Calculated properties

PBEsol gives monoclinic CaGe2O5 (+1% biaxial strain in the (001) plane) (remark: without LO-TO splitting) a highest Γ-point phonon frequency of 832 cm-1. PBEsol gives W4Ta5 (#164) (remark: without LO-TO splitting) a highest Γ-point phonon frequency of 192 cm-1. r²SCAN+D3(BJ) predicts that CaMgRa2Se4 (#10) (remark: without LO-TO splitting) has a highest Γ-point phonon frequency of 218 cm-1. PBEsol gives WMo3O12 (#8) (-1.2% biaxial strain in the (001) plane) (remark: without LO-TO splitting) a highest Γ-point phonon frequency of 1024 cm-1. PBEsol gives SnGe3C2 (#156) (+0.8% biaxial strain in the (0001) plane) (remark: without LO-TO splitting) a highest Γ-point phonon frequency of 640 cm-1. MACE-MPA-0 (machine-learned potential) predicts that ZrTaTi2 (Fm-3m) (remark: without LO-TO splitting) has a highest Γ-point phonon frequency of 160 cm-1. SevenNet-0 (machine-learned potential) predicts that Heusler Co2FeSn (Fm-3m) (remark: without LO-TO splitting) has a highest Γ-point phonon frequency of 210 cm-1. PBEsol predicts that PbCa3S4 (#123) (at 6 GPa) (remark: without LO-TO splitting) has a highest Γ-point phonon frequency of 296 cm-1. PET-OMat-S+D3(BJ) (machine-learned potential) gives SbNTe (#14) (+3% biaxial strain in the (001) plane, other dimensions held) (remark: doubtful: it relaxed to a cell whose proportions differ from the given one's by over 8%; without LO-TO splitting) a highest Γ-point phonon frequency of 2410 cm-1. PET-MAD-S 1.6 (machine-learned potential) gives InTa3 (#123) (-1.2% biaxial strain in the (100) plane) (remark: without LO-TO splitting) a highest Γ-point phonon frequency of 175 cm-1. r2SCAN gives NH4Br (Imm2) (remark: doubtful: two programs disagree under PBEsol; without LO-TO splitting) a highest Γ-point phonon frequency of 3444 cm-1. Experiment gives NH4Br (phase II, disordered cubic (CsCl type), P-43m) a highest zone-centre phonon of 3135 cm⁻¹ (single crystal, 300 K, F2 N-H stretch (nu3), highest Raman-active fundamental, Raman scattering). rVV10 gives Sn3NbS8 (#164) (remark: without LO-TO splitting) a highest Γ-point phonon frequency of 322 cm-1. PBEsol predicts that CuScSi (#194) (+1.6% biaxial strain in the (0001) plane, other dimensions held) (remark: without LO-TO splitting) has a highest Γ-point phonon frequency of 338 cm-1. r2SCAN gives β-InCl (remark: without LO-TO splitting) a highest Γ-point phonon frequency of 134 cm-1. HSE06 gives MnTiBaAs2O (#47) (remark: doubtful; without LO-TO splitting) a highest Γ-point phonon frequency of 506 cm-1. r2SCAN gives CoSc3 (#194) (on the lattice of Sc3Sn) (remark: doubtful: the cells may be in different spin or electronic states, so their differences needn't come from the stated change; without LO-TO splitting) a highest Γ-point phonon frequency of 395 cm-1. HSE06 gives AlN (#216) (remark: without LO-TO splitting) a highest Γ-point phonon frequency of 664 cm-1. When AlN (F-43m) is measured, the highest zone-centre phonon is 646 cm⁻¹ (film, infrared spectroscopic ellipsometry). PBEsol gives Al4GaAsSb4 (#160) (remark: without LO-TO splitting) a highest Γ-point phonon frequency of 350 cm-1. rVV10 gives SiCl3 (#148) (at 8 GPa) (remark: without LO-TO splitting) a highest Γ-point phonon frequency of 641 cm-1. PBEsol predicts that HgS (R3m) (remark: without LO-TO splitting) has a highest Γ-point phonon frequency of 274 cm-1. Measurements on HgS (P3121) find a highest zone-centre phonon of 342 cm⁻¹ (Raman and infrared spectroscopy). SevenNet-0 (machine-learned potential) predicts that Pd3Mo (#139) (remark: without LO-TO splitting) has a highest Γ-point phonon frequency of 176 cm-1. HSE06 gives Ag2BiGaS4 (I-4) (remark: without LO-TO splitting) a highest Γ-point phonon frequency of 334 cm-1. r²SCAN+D3(BJ) predicts that SnCu2Br6 (#148) (at 8 GPa) (remark: without LO-TO splitting) has a highest Γ-point phonon frequency of 232 cm-1. SOGGA11 gives ZnHOF (R3m) (started as R3m) (remark: without LO-TO splitting) a highest Γ-point phonon frequency of 3843 cm-1.